DFT results

Crystal; Symmetry; System; Theory; Remark; Cell volume per atom [Å^3/atom]; lab value
NbLi3S2Se2; Cmm2, no. 35; (100) plane strained biaxially by +1.6%; SOGGA; -; 28.6; -
HfZr2Ga4; Immm; -; HSE06 hybrid DFT; -; 18.5; -
GeS2-II; -; -; SOGGA; -; 22.9; volume = 22.88 Å³/atom (diffraction)
Al2CrNb3B2; P3m1, no. 156; -; PET-OMat-S (machine-learned potential); -; 14.5; -
NiRu5Si6; C2/m, no. 12; uniaxial [010] strain of -2%; SevenNet-l3i5 (machine-learned potential); -; 12.6; -
antiperovskite InTi3N; -; uniaxial [001] strain of -0.8%; DFT (PBEsol); -; 14.3; -
Sb2Se2Te; R-3m; at 0.5 GPa; HSE06+D3; -; 28.2; Sb2Se2Te (R3m) at ambient pressure: volume = 28.79 Å³/atom (diffraction)
Zn5MgS6; C222, no. 21; uniaxial [001] strain of -2%; PET-OMAD-S+D3(BJ) (machine-learned potential); -; 19.1; -
Cu4Ba3Sb4; C2/m, no. 12; at 8 GPa; r2SCAN meta-GGA; -; 23.8; -
ordered CaSrSi0.5Ge0.5; P-4m2, no. 115; at 3 GPa; SevenNet-0 (machine-learned potential); -; 31.3; -
Ga7NP6; R3m, no. 160; -; r2SCAN meta-GGA; -; 19.0; -
VMoNi4; Pmmn; -; DFT-LDA; -; 11.1; -
ordered In0.625Ga0.375Te0.5Se0.5; P3m1, no. 156; (0001) plane strained biaxially by -1.5%; rev-vdW-DF2; -; 30.4; -
L10 IrNb; -; -; r2SCAN meta-GGA; -; 15.9; volume = 15.68 Å³/atom (diffraction)
Ti2Cr; I4/mmm; -3% biaxial strain in the (001) plane; DFT (PBEsol); -; 14.2; -
W13Ta3; Amm2, no. 38; at 7.5 GPa; DFT (PBEsol); -; 15.6; -
PtCo2Mo; I4/mmm, no. 139; -; PET-OMat-S (machine-learned potential); -; 13.1; -
Co5Cu; Cmmm, no. 65; (100) plane strained biaxially by +2.25%; r2SCAN meta-GGA; -; 11.1; -
PdFe5Mn2; Imm2, no. 44; -; DFT (PBEsol); not the ground state; 10.8; -
ordered In0.25Al0.75As0.25Sb0.75; Pmm2, no. 25; -; DFT (PBEsol); -; 28.8; -
Cr4RhPt; F-43m; -; DFT-LDA; -; 11.9; -
Zr5Zn2Al; I4/mmm; -; BEEF-vdW; -; 20.0; -
Hg2MgSe3; Cc, no. 9; -; HSE06 hybrid DFT; -; 28.4; -
MgAt2; I-42d, no. 122; -; PET-MAD-S 1.6 (machine-learned potential); doubtful: it relaxed to a cell whose proportions differ from the given one's by over 8%; 43.9; -
AlCr5Si4; P4/mmm, no. 123; -; r2SCAN meta-GGA; -; 12.4; -
ordered Sn1.5Si1.5Pb; P3m1, no. 156; at 1 GPa; r2SCAN meta-GGA; -; 29.9; -
HgSn2Pb2S5; Cm, no. 8; Cm ordering, 14% unlike pairs; r2SCAN meta-GGA; -; 25.9; -
Rb2BaPb2Te4; C2/m; -; DFT (PBEsol); -; 40.1; -
PbCdSSe; R3m, no. 160; -; DFT (PBEsol); -; 30.8; -
HfPd8; I4/mmm; -; DFT (PBEsol); -; 15.0; -
HfLaNO2; Pmma, no. 51; -; DFT (PBEsol); -; 13.8; -
Cu2HgSnSe2S2; Fmm2; -0.8% biaxial strain in the (001) plane; SevenNet-0 (machine-learned potential); -; 23.6; -